We ran PBEsol on a Cl-for-As substitution in chalcopyrite MgSiAs2 (3.12% Cl substitution) (remark: doubtful: the cell's symmetry or starting geometry may have kept it from a lower structure) and found that its calculated largest Eg near the Fermi energy is 0.516 eV and its calculated energy separation between the highest filled and lowest empty states is 0.062 eV. Experimentally, undoped MgSiAs2 (I-42d) has an optical gap of 1.83 eV (at an unstated temperature).
When a Mo-for-Ga substitution in chalcopyrite CuGaSe2 [#122] (12.5% Mo substitution) is calculated with HSE06, the calculated largest Eg near the Fermi energy is 0.945 eV, the calculated energy separation between the highest filled and lowest empty states is 0.945 eV, the net μ_spin per cell is 1 μB and the maximum atom-resolved spin moment is 0.838 μB. Experiment gives undoped CuGaSe2 (I-42d) a band gap of 1.68 eV (bulk).
We ran r2SCAN+SOC on a Pb-for-In substitution in Mg7In [#225] (1 of 8 replaced) and found that its density of states within about 0.4 eV of the Fermi energy is 0.378 states/eV per atom.
We ran HSE06 on a neutral P vacancy (site 1 of 2) in In2PSb [#1] (36 atoms/cell) (remark: doubtful: a missing or small moment may come from starting with too little spin, or none) and found that its calculated energy separation between the highest filled and lowest empty states is 0.000 eV.
We ran HLE17 on a neutral P vacancy (site 2 of 2) in KNaMg2P2 [P4mm] (24-atom cell) (remark: doubtful) and found that its net μ_spin per cell is 1 μB.
When a (100)-oriented Ti3PdAl2 surface [#65] (film thickness 3.8 Å) is calculated with HSE06, the calculated Eg is 0.00 eV.
When a (010)-oriented Ru2PtGa3 surface [#65] (film thickness 12.7 Å) is calculated with WC (remark: doubtful: it includes the strain energy of another functional's geometry), the E_surf is 1.83 J m⁻².
When a (11-20)-oriented EuPdP surface [#194] (film thickness 4.1 Å) is calculated with r2SCAN, the spin polarization around the Fermi energy is 52.83 % and the maximum atom-resolved spin moment is 6.760 μB.
When a neutral Sb vacancy in Sc4SnC2Sb [#187] (relative to the pure elements, supercell of 32 atoms) is calculated with r2SCAN, the energy of formation is 1.58 eV.
We ran r2SCAN on the neutral Al self-interstitial in GaAlS3 [#1] (30 atoms/cell) and found that its maximum host-atom displacement is 2.104 angstrom.
We ran PBEsol+DMFT on the (100) surface of YTi2Ga2 [I4/mmm] (6.0 Å film) and found that its maximum dynamically screened moment of a d shell in the paramagnetic state is 0.956 μB, its largest instantaneous d-electron local moment is 1.875 μB and its quasiparticle mass enhancement factor m*/mb is 1.531.
When neutral antisite Nb on the Mo sublattice (site 3 of 3) in Nb6Mo5Pt [#12] (24 atoms/cell) is calculated with r2SCAN, the density of states within about 0.4 eV of the Fermi energy is 0.582 states/eV per atom.